crystal  symmetry  system  method  remark  result  experimental value
MgCu2-type HfMo$_{2}$  -  +0.5% strain applied along the [110] axis  DFT (PBEsol)  -  mean atomic volume 17.5 Å3/atom  unstrained HfMo2 (Fd-3m): volume = 17.93 Å³/atom (diffraction)
monoclinic InB$_{3}$N$_{4}$  C2/m  -  r2SCAN+rVV10  -  average DOS within approximately ±0.4 eV of the Fermi level 0.089 states/eV per atom  -
tetragonal NaCuHfN$_{2}$  P-4m2  -  DFT (r2SCAN)  -  calculated minimum direct band gap 1.115 eV  -
hexagonal LaRu$_{3}$Si$_{2}$  P6/mmm  (10-10) biaxial strain, ε = +2%  PET-OMat-S (machine-learned potential)  -  mean atomic volume 17.3 Å3/atom  unstrained LaRu3Si2 (P63/m): volume = 16.55 Å³/atom (diffraction)
Zn2TiSnO6  C2/m  -  DFT (PBEsol)  doubtful  harmonic average of the effective mass of holes over crystal directions 0.946 mₑ  -
face-centered cubic platinum  -  4 GPa  GFN1-xTB (tight binding)  -  mean atomic volume 17.0 Å3/atom  Pt (Fm-3m) at ambient pressure: volume = 15.09 Å³/atom (diffraction)
tetragonal K$_{2}$AgFeF$_{6}$  I4/mmm  -  PBE+U  -  mean atomic volume 16.6 Å3/atom  -
RuHfSr2O6  P4/mmm, No. 123  -  DFT (PBEsol)  not the ground state  enthalpy of formation -2.67 eV atom⁻¹  -
rhombohedral bismuth telluride  R-3m  biaxially strained by +2% in the (0001) plane, cell otherwise fixed  PBE+D3(BJ)  doubtful: the gap is so narrow that the bands may be inverted  harmonic average of the effective mass of holes over crystal directions 0.083 mₑ  unstrained Bi2Te3 (R-3m): hole mass = 0.21 m_e (300 K)
monoclinic HfO2  P21/c  -  PET-OMat-S (machine-learned potential)  -  mean atomic volume 11.7 Å3/atom  volume = 11.53 Å³/atom (diffraction)
YScAl2P4  R-3m  -  PET-OMAD-S (machine-learned potential)  without LO-TO splitting  highest Γ-point phonon frequency 359 1/cm  -
Ag3Cu2NiSn2  Amm2  -2.25% biaxial strain in the (010) plane, other dimensions held  DFT-LDA  -  calculated electronic band gap 0.00 eV  -
hexagonal CoPd  P-6m2  +1.5% strain applied along the [0001] axis  DFT (r2SCAN)  -  average DOS within approximately ±0.2 eV of the Fermi level 0.963 states/eV per atom; mean Fermi velocity ⟨v$_{F}$⟩ 3.618 10⁵ m/s; spin polarization P close to the Fermi level -73.75 %; largest atomic spin magnetic moment 2.118 μ_B; strain energy E$_{s}$ 2.491 meV per atom; longitudinal stress in uniaxial tension (+) or compression (−) 3.958 GPa  unstrained CoPd (phase not stated): ordered moment = 2 μB (for Co, neutron diffraction)
tetragonal MnFeCo$_{6}$  P4/mmm  (110) biaxial strain, ε = +0.8%  DFT (PBEsol)  doubtful  ε$_{⊥}$ (normal to the (110) plane) -0.409 %  -
gallium selenide  -  2D sheet  HSE06@PBE  -  calculated electronic band gap 2.80 eV  -
orthorhombic MnCoPtNi  Pmmm  -  DFT-LDA  -  D$_{calc}$ 13.30 g/cm^3; average nearest-neighbor distance 2.514 angstrom; lattice parameter a 3.544 angstrom; b-axis lattice constant 3.567 angstrom; c 3.632 angstrom; ⟨d⟩ from the Mn site to its 12 NNs 2.532 angstrom  -
Ti$_{2}$SSe$_{3}$  -  2D sheet  DFT (PBE)  -  average DOS within approximately ±0.2 eV of the Fermi level 0.226 states/eV per atom  -
monoclinic ZrV$_{3}$Si$_{2}$Ge$_{2}$  Pm  -  revPBE  -  mean atomic volume 15.5 Å3/atom  -
trigonal CdZnSeTe  P3m1  +2.4% strain applied along the [11-20] axis  DFT (PBEsol)  -  lattice parameter a 4.254 angstrom; c 7.098 angstrom; D$_{calc}$ 5.641 g/cm^3; average nearest-neighbor distance 2.580 angstrom; shortest Zn–neighbor distance in the first coordination shell 2.536 angstrom; longest Zn–neighbour distance in the first coordination sphere 2.628 angstrom  -
Ta  Im-3m  at 5 GPa  r2SCAN+rVV10  -  mean atomic volume 17.6 Å3/atom  Ta (Im-3m) at ambient pressure: volume = 18.06 Å³/atom (diffraction)
tetragonal TiRuIrAl  P4mm  biaxially strained by +3.6% in the (110) plane, cell otherwise fixed  hybrid DFT (HSE06)  -  calculated electronic band gap 0.00 eV  -
CdI2-type hafnium diselenide  -  -  rev-vdW-DF2  -  CBM effective mass 0.42 mₑ  -
Ta3Nb3V2N8  P3m1  -1% uniaxial strain along [11-20]  DFT (r2SCAN)  -  average DOS within approximately ±0.4 eV of the Fermi level 0.101 states/eV per atom; strain energy E$_{s}$ 1.880 meV per atom; longitudinal stress in uniaxial tension (+) or compression (−) -5.703 GPa  -
TiO2  P42/nmc  on the lattice of HfO2  hybrid DFT (HSE06)  -  calculated minimum direct band gap 3.602 eV  unstrained TiO2 (anatase, I41/amd): smallest direct gap = 3.98 eV (experiment quoted from earlier work)